Simulation summary

Task: estimate the r²SCAN result for ZrCoSn (F-43m).
Answer: largest atomic moment 1.22 μB, magnetisation 0.00 T, size of the spin polarisation at Fermi level 0.00 % and lead of parallel spins over the best other order -24 meV per magnetic atom

Task: estimate the r²SCAN result for As₂Fe₅Ge₂ (No. 84).
Answer: largest atomic moment 2.95 μB, magnetisation 0.00 T, size of the spin polarisation at Fermi level 0.00 % and lead of parallel spins over the best other order -7.2 meV per magnetic atom

Q: What does r²SCAN+U give for BMo₇O₄₈PSi₁₅ (No. 1) (remark: the magnetic order is undecided)?
A: The largest atomic moment is 1.08 μB, the magnetisation is 0.14 T and the lead of parallel spins over the best other order is -6.6 meV per magnetic atom.

Task: estimate the r²SCAN result for spinel O₄V₂Zn (remark: the magnetic order is undecided).
Answer: largest atomic moment 1.44 μB and magnetisation 0.00 T
In experiments on it, the ordered moment is 0.8 μB (for V).

Task: estimate the r²SCAN+U+rVV10 result for Cu2RuO5 (I4mm).
Answer: largest atomic moment 0.64 μB, magnetisation 0.00 T and lead of parallel spins over the best other order -165 meV per magnetic atom

Q: What does HSE06 give for Y7Cu16AuO32 (P1) (remark: the magnetic order is undecided)?
A: The largest atomic moment is 0.71 μB and the magnetisation is 0.08 T.

Q: What does r²SCAN give for KGd2H2S2 (P63/mmc) (remark: the magnetic order is undecided)?
A: The largest atomic moment is 6.92 μB, the magnetisation is 1.21 T, the size of the spin polarisation at Fermi level is 82 % and the lead of parallel spins over the best other order is 0.0 meV per magnetic atom.

Q: What does r²SCAN give for Ca₂ScSi₂ (No. 127) (remark: the magnetic order is undecided)?
A: The largest atomic moment is 0.18 μB, the magnetisation is 0.00 T, the size of the spin polarisation at Fermi level is 0.00 % and the lead of parallel spins over the best other order is -2 meV per magnetic atom.

Task: estimate the r²SCAN result for FeGa₂Pt₄ (No. 72).
Answer: largest atomic moment 3.27 μB, magnetisation 0.00 T, size of the spin polarisation at Fermi level 0.00 % and lead of parallel spins over the best other order -28.9 meV per magnetic atom

Task: estimate the r²SCAN result for NbOsTi₄ (No. 12) (remark: the magnetic order is undecided).
Answer: largest atomic moment 0.09 μB, magnetisation 0.03 T, size of the spin polarisation at Fermi level 3 % and lead of parallel spins over the best other order 0.0 meV per magnetic atom

Task: estimate the HSE06 result for Mn2Mo3O8 (P63mc).
Answer: largest atomic moment 4.20 μB, magnetisation 0.00 T and lead of parallel spins over the best other order -22 meV per magnetic atom
In the lab, it shows an ordered moment of 4.3 μB (for Mn, 4.2 K, neutron powder diffraction).

Task: estimate the r²SCAN result for Ni₂ThY₂ (No. 12).
Answer: largest atomic moment 0.14 μB, magnetisation 0.06 T and size of the spin polarisation at Fermi level 21 %